higher manganese silicide Mn4Si7: calculated and measured properties

Lattice constant c: calculated: r2SCAN meta-GGA 17.15 Å | lab: 17.489 Å (tetragonal, polycrystal, X-ray diffraction); 17.463 Å (298 K)
Density: calculated: HSE06 hybrid DFT 5.08 g/cm³; r2SCAN+rVV10 5.42 g/cm³; DFT (PBEsol) 5.42 g/cm³; r2SCAN meta-GGA 5.39 g/cm³ | lab: 5.186 g/cm³ (tetragonal Mn4Si7 type)
Volume: calculated: PET-OMAD-S (machine-learned potential) 11.61 Å³/atom; DFT (PBEsol) 11.6 Å³/atom; r2SCAN meta-GGA 11.66 Å³/atom; r2SCAN+rVV10 11.59 Å³/atom; HSE06 hybrid DFT 12.38 Å³/atom | lab: 12.16 Å³/atom (diffraction); 12.12 Å³/atom (diffraction)
Lattice constant a: calculated: r2SCAN meta-GGA 5.456 Å | lab: 5.526 Å (tetragonal, powder diffraction file)
Formation energy: calculated: r2SCAN+rVV10 -0.28 eV/atom; HSE06 hybrid DFT 0.094 eV/atom; DFT (PBEsol) -0.525 eV/atom; r2SCAN meta-GGA -0.24 eV/atom | lab: -308.5 kJ/mol, or -0.2907 eV/atom (formation enthalpy, 298 K)
Band gap: calculated: r2SCAN+rVV10 1.03 eV; HSE06 hybrid DFT 0.94 eV; LAK 1.07 eV; DFT (PBEsol) 0.79 eV; r2SCAN meta-GGA 1.00 eV; HISS 1.53 eV; AM05 0.77 eV | lab: 0.6 eV (from intrinsic conduction above 500 C, compositions MnSi1.73 to MnSi1.75)